| Formula | Symmetry | Theory | Phonon-limited resistivity at 300 K [μΩ cm] | measured |
|---|---|---|---|---|
| AuVHf$_{2}$ | P4/mmm | DFT-PBEsol | 35.8 | - |
| PdGe | P4/nmm | DFT-PBEsol | 9.8 | PdGe (Pnma): resistivity = 30 μΩ cm (film, 295 K) |